Simulation summary

InSb-IV (space group Cmcm), ε_[100] = -1.2%, uniaxial
functional: DFT-HSE06
density of states N(E) averaged over approximately E<sub>F</sub> ± 0.4 eV: 0.298 states/eV per atom

Sc<sub>2</sub>Zr<sub>2</sub>FeRuCo<sub>2</sub> (space group I4mm), (001) biaxial strain, ε<sub>∥</sub> = +2.4%, ε<sub>⊥</sub> = 0
functional: DFT-PBEsol
softest optical mode frequency at q = 0 (negative if unstable): 104.0 cm-1

CsC2N2Br (space group R-3m)
functional: DFT-PBEsol
remark: doubtful
directional harmonic mean hole mass ⟨1/m<sub>h</sub>*⟩⁻¹: 3.522 mₑ

Ti<sub>2</sub>ZnN (space group P6<sub>3</sub>/mmc), ε_[1-100] = +1.2%, uniaxial
functional: DFT-r2SCAN
average volume per atom: 13 Å3/atom

In<sub>2</sub>SiS (space group R-3m)
functional: DFT (LDA)
remark: doubtful: it includes the strain energy of another functional's geometry
E<sub>f</sub>: -0.1 eV per atom

Ga (space group Cmcm)
functional: DFT-HSE06
average volume per atom: 19 Å3/atom
measured: volume = 18.68 Å³/atom (257 K, diffraction)

La<sub>6</sub>P<sub>2</sub>SeS<sub>3</sub> (space group C2)
functional: r2SCAN+D4
average volume per atom: 27 Å3/atom

PtAuSn<sub>4</sub> (space group P4/mmm)
functional: PET-OMat-S (machine-learned potential)
softest optical mode frequency at q = 0 (negative if unstable): 35.69 cm-1